According to r2SCAN, monoclinic SrZrP2O8 in C2/m, #12 has an effective mass of electrons of 1.93 m0. According to PBEsol, monoclinic Sr2Ag2S2Se in C2/m, #12 (remark: doubtful) has an ε(0) of 13.6. At the HSE06 level, trigonal ordered Hf0.5Ti0.5SnC2 in P3m1, #156 (-1% biaxial strain in the (11-20) plane) shows a computed VBM–CBM gap of 1.78 eV. According to r2SCAN+rVV10, hexagonal HfVS2Te2 in P-6m2, #187 has a net magnetic moment μ of 0.17 Bohr magnetons per atom. At the HSE06 level, hexagonal Ta3AsP2 in P-6m2, #187 shows a compression modulus of 211 GPa. According to r2SCAN, WMoSi2C4 in P3m1 has a N(E) within ~0.2 eV of E_F of 0.374 states/eV per atom. At the HSE06 level, hexagonal YCuSn in P63mc, #186 (on the lattice of ZrCuSn) shows a computed VBM–CBM gap of 0.00 eV. At the r2SCAN+rVV10 level, monoclinic Li2SnPbBr6 in Pm, #6 shows a m_h* (harmonic average over directions) of 2.047 m0 and an E_mix (ref. LiSnBr3 and LiPbBr3, both P21/m) of 0.262 meV/atom. At the DD-r2SCANH level, monoclinic ZrO2 in P21/c shows a computed VBM–CBM gap of 5.95 eV. In experiments on it, the band gap is 5.5 eV. At the HSE06 level, Na2PdC2 in P-3m1 shows a computed VBM–CBM gap of 1.55 eV. Measurements on it find a smallest direct gap of 2.09 eV (powder, diffuse reflectance). At the r2SCAN+SOC level, cubic Ti3Ru in Fm-3m, #225 shows a net magnetic moment μ of 0.71 Bohr magnetons per atom. According to HSE06, tetragonal ordered In0.25Ga0.75P0.5Sb0.5 in P-4m2, #115 has a ΔH_f of -0.29 eV per atom. According to HSE06+D3, trigonal beryllium monosulfide in P-3m1, #164 (on the lattice of BeSe) (remark: without LO-TO splitting) has a highest Γ-point phonon frequency of 545 cm^-1. At the PBEsol level, LuWF6 in Fm-3m shows a compression modulus of 98 GPa. According to vdW-DF2, trigonal Rb2PdF6 in P-3m1, #164 has a cell volume per atom of 17.2 Å³ per atom. When Rb2PdF6 (Fm-3m) is measured, the volume is 17.48 Å³/atom (diffraction). At the rVV10 level, BiSb3S6 in Cm (at 0.5 GPa) shows a relative volume variation of -1.777 %. According to r2SCAN, Ba3P2 in P-3m1 has a cell volume per atom of 35.8 Å³ per atom. At the r2SCAN level, tetragonal TiRhCu in I4mm, #107 shows a ρ_0λ within the basal plane of 20.66 10⁻¹⁶ Ω m² and a ρλ along the c-axis of 28.81 10⁻¹⁶ Ω m². At the PBEsol level, tetragonal ordered Mg0.25Zn0.75O in P-4m2, #115 (+1% biaxial strain in the (001) plane) shows a lowest zone-center optical phonon frequency (negative if imaginary) of 104.8 cm^-1, a κ_l,avg (300 K) of 30.70 W/(m K), an in-plane (⊥ c) lattice thermal conductivity at 300 K of 33.53 W/(m K), a κ_L along the c axis at 300 K of 25.04 W/(m K) and a direction-averaged lattice contribution to the thermal conductivity at 300 K with every element isotopically pure of 33.04 W/(m K). According to LDA, hexagonal Sc4N2SbTe in P-6m2, #187 has a N(E) within ~0.2 eV of E_F of 0.600 states/eV per atom. At the r2SCAN level, monoclinic BaCuSi2P3 in P21/m, #11 (remark: without LO-TO splitting) shows a highest Γ-point phonon frequency of 516 cm^-1. At the HSE06 level, cubic CuPd2In in Fm-3m, #225 shows a computed VBM–CBM gap of 0.00 eV. At the PBEsol level, orthorhombic Pd9AlIn2 in Immm, #71 (+1.6% biaxial strain in the (001) plane) shows a computed VBM–CBM gap of 0.00 eV. At the LAK level, tetragonal MgY2Rh in P4/mmm, #123 shows a cell volume per atom of 24.7 Å³ per atom. At the r2SCAN+D3(BJ)-ATM level, orthorhombic yttrium indate (+3% biaxial strain in the (001) plane) shows an energy difference ΔE with respect to the unstrained lattice of 18.96 meV/atom and an average in-plane stress (tensile positive) of 7.591 GPa. According to PET-MAD-S 1.6 (machine-learned potential), monoclinic ordered Ba0.5Sr0.5F in C2/m, #12 has a cell volume per atom of 28.4 Å³ per atom. At the SCAN level, alpha-PbO2 in Pbcn (-1% uniaxial strain along [100]) shows an energy difference ΔE with respect to the unstrained lattice of 0.361 meV/atom and a uniaxial stress (+ tensile, − compressive) of -0.850 GPa. According to r2SCAN, Be2ZnSSe2 in Cmc21 has a m_h* (harmonic average over directions) of 0.503 m0. According to r2SCAN+D3(BJ)-ATM+SOC, rhombohedral AcAlF6 in R-3m, #166 (at 8 GPa) has a cell volume per atom of 11.4 Å³ per atom. According to r2SCAN+D3(BJ), trigonal BaBiAsO6 in P312, #149 has a lowest zone-center optical phonon frequency (negative if imaginary) of 93.64 cm^-1, an orientationally averaged electronic relative permittivity ε_r,∞ of 3.808, a directionally averaged long-wavelength refractive index of 1.952 and a birefringence Δn (n_e − n_o) of -0.274. At the DD-RSH-CAM level, trigonal calcium perrhenate in P-3m1, #164 shows a computed VBM–CBM gap of 7.77 eV. At the PBEsol level, Fe2CuAl3 in P4/mmm (+0.75% uniaxial strain along [110]) shows a N(E) within ~0.2 eV of E_F of 0.783 states/eV per atom, a spin polarisation of the electronic states near the Fermi level of -27.74 %, a largest single-site spin moment (m_max) of 0.185 Bohr magnetons, an energy difference ΔE with respect to the unstrained lattice of 0.560 meV/atom and a uniaxial stress (+ tensile, − compressive) of 2.057 GPa.